crystal	space group	system	method	remark	result	lab value
AgCuAs2S2	Pmn2_1	neutral Cu-on-Ag antisite, 24-atom host supercell, chemical potentials taken from the elemental phases	SevenNet-0 (machine-learned potential)	-	formation energy -0.27 eV	-
SnPtSSe3	Pm	freestanding sheet, 1-layer-thick film	r2SCAN+rVV10	-	hole mass (harmonic mean over directions) 0.404 m_e	-
TaNbAsP	Pc	-	PBE	-	shortest distance between two atoms 2.552 Å	-
ZrHfN2	P4/mmm	-	PBE	-	density of states within about 0.2 eV of the Fermi level 0.295 states/eV per atom; mean Fermi velocity 10.68 10⁵ m/s	-
C1b MnPtSn	-	-	PBE	-	density of states within about 0.4 eV of the Fermi level 0.559 states/eV per atom; spin polarisation near the Fermi level -12.39 %; largest spin moment on one atom 3.638 μB	ordered moment = 3.52 μB (cubic half-Heusler, for Mn, 2 K, powder neutron diffraction)
Janus SnSSe	-	freestanding sheet, 4 monolayers	PBE+D3	doubtful	ionization energy 5.45 eV	-
Sr3Ca2O5	C2/m	Sc dopant on a Sr site (site 2 of 2), 1 out of 9	PBE	doubtful: it includes the strain energy of another functional's geometry	substitution energy 0.24 eV	-
SnC	Pnnm	-	PBEsol	-	lattice constant a 5.867 Å; lattice constant b 6.253 Å; lattice constant c 3.534 Å	-
SnGeSi	C2/m	(100) surface plane, H-terminated 18.6 Å slab	LDA	-	ionization energy 4.46 eV	-
HfNbC2	R-3m	-	PET-OMAD-S (machine-learned potential)	-	volume 11.6 Å³ per atom	-
TiSnAs2Te2	Imm2	(100) surface plane, 3.6 Å thick film	PBE	-	ionization energy 4.91 eV	-
germanium diselenide (GeSe2)	-	film with its surfaces parallel to the (110) planes, roughly 7 Å in thickness, outermost Se sites occupied by S	r2SCAN	-	density of states at the Fermi level 0.329 states/eV per atom	-
Cd2Zn2SSe3	Pm	neutral native S interstitial, 32-atom host supercell, chemical potentials taken from the elemental phases	PET-OMat-S (machine-learned potential)	-	formation energy 1.20 eV	-
Bi2PCl2I	Pmn2_1	-	PBE+D3(BJ)	-	electron effective mass 0.51 electron masses	-
BaPbTi2O6	Imm2	-	LDA	-	formation energy -3.11 eV per atom	-
BiSbSe2Te	R3m	freestanding sheet, 2 monolayers	HSE06@PBE	-	calculated band gap 1.13 eV	bulk BiSbSe2Te (alloy, R-3m): band gap = 0.16 eV (300 K, onset of infrared transmittance)
WGeSi	P4/nmm	neutral O interstitial, 24-atom host supercell, chemical potentials taken from the elemental phases	PBEsol	-	formation energy 4.35 eV	-
Cd2Zn2Te3Se	Fmm2	-	PBE	-	density 5.451 g/cm³; mean distance to the nearest neighbour 2.633 Å; lattice constant a 8.846 Å; lattice constant b 8.888 Å; lattice constant c 12.67 Å; mean distance from Te to its 4 nearest neighbours 2.766 Å	-
hafnium orthosilicate (HfSiO4)	Cmmm	(010) surface plane, 13.0 Å thick film	PBEsol	-	electron affinity 5.72 eV	-
HfPdBi	I4mm	(110) surface plane, 9.6 Å thick film	r2SCAN+SOC	-	density of states within about 0.2 eV of the Fermi level 0.600 states/eV per atom	-
BaFe2Al9	P6/mmm	Ni dopant on a Fe site, 1 out of 4	PET-OMat-S (machine-learned potential)	-	substitution energy -0.83 eV	-
dhcp aluminum	-	neutral H interstitial, 48-site supercell	PBE	-	density of states within about 0.4 eV of the Fermi level 0.395 states/eV per atom	-
TiSe2	-	Sc substituting for Ti in a sheet, 14.3% Sc	r2SCAN	-	work function 6.03 eV	-
molybdenum diselenide (MoSe2)	-	Fe dopant on a Mo site in a sheet, 14.3% Fe-doped	PBE	-	height between the outermost atoms 3.421 Å; mean distance from the doped site to its 6 nearest neighbours 2.431 Å; change in area per atom 0.155 %	-